Computed values

Compound; Space group; Case; measured; Method; Remark; Result
Zr3InN; Pm-3m; -; -; PET-OMAD-S (machine-learned potential); -; "longitudinal sound speed in the polycrystalline material 5.129 km s⁻¹; transverse wave speed cT in a polycrystalline solid 2.531 km s⁻¹; Debye temperature from elastic constants 324.1 K"
VTi₂ZrC₄; C2/m; -3.6% (001) biaxial strain, out-of-plane dimension fixed; -; DFT (r2SCAN); doubtful: the average over energy may be far from the value at the Fermi level itself, and can even change the other way; DOS near EF (about ±0.2 eV) 0.252 states/eV per atom
C₂N₂S₃; Pnma; -; -; MS-PBEl; -; calculated E_gap 2.91 eV
Ru₂MoTi₃; P4/mmm; -; -; GAM; -; "DOS near EF (about ±0.2 eV) 0.681 states/eV per atom; Voigt–Reuss–Hill shear modulus 104.2 GPa; Young's modulus (Voigt–Reuss–Hill average) 263.9 GPa; c11 331.5 GPa; c12 124.4 GPa; c13 111.5 GPa"
Ga₃In₂N₅; R3m; -; -; MACE-MPA-0 (machine-learned potential); -; formation energy from the elements -0.22 eV per atom
CoNi₂Si; F4̄3m; -; -; optB88-vdW; -; "DOS near EF (about ±0.2 eV) 1.042 states/eV per atom; ⟨vF⟩ 1.950 10⁵ m/s"
CuCo₂Ca₂O₅; Amm2; biaxially strained by +1% in the (001) plane; -; DFT (r2SCAN); -; net magnetization 0.48 μB per atom
WAlTa₂N₂; P2₁/m; -; -; DFT (r2SCAN); -; average distance from the Al site to its first coordination shell 2.395 Å
HgPb₃Te₄; P4/mmm; 8 GPa; -; SCAN; -; average volume per atom 28.5 Å³ per atom
U₂PN₂; I4/mmm; -; U2PN2 (P-3m1): ordered moment 1.7 μB (for U, 4 K, neutron diffraction); DFT (PBEsol); doubtful: differences from other cells or methods may come from unequal k-meshes, smearings or other settings; largest local spin magnetic moment μ_spin 1.062 μ_B
hexagonal strontium nickelate; -; biaxially strained by +1.6% in the (112̄0) plane; unstrained SrNiO3 (P63/mmc): a = 5.354, c = 4.856 Å (powder X-ray diffraction); hybrid DFT (HSE06); -; "length of lattice vector a 5.439 Å; lattice parameter c 4.808 Å; density 5.303 g/cc; average nearest-neighbor distance ⟨dNN⟩ 2.018 Å; shortest Ni–neighbor distance in the first coordination shell 1.854 Å; distance from Ni to its farthest first-shell neighbor 1.855 Å"
PdMn₅; P3̄m1; -; -; N12; doubtful; formation energy from the elements 0.09 eV per atom
Hf₅InN₄; C2/m; -; -; PET-OMat-S (machine-learned potential); -; formation energy from the elements -0.88 eV per atom
MnKF₂Cl₂; P4/mmm; -; -; DFT (PBEsol); -; "DOS near EF (about ±0.2 eV) 0.135 states/eV per atom; spin polarization near the Fermi level 100 %; largest local spin magnetic moment μ_spin 3.295 μ_B"
SrCd2Cl6; C2/m; -; -; hybrid DFT (HSE06); -; "density 3.305 g/cc; average nearest-neighbor distance ⟨dNN⟩ 2.619 Å; length of lattice vector a 13.57 Å; lattice constant b 5.074 Å; lattice parameter c 9.223 Å; conventional unit cell angle β 123.8 °"
CuAlBaS₃; Cmcm; -; -; DFT (PBEsol); -; conduction-band effective mass 0.30 m0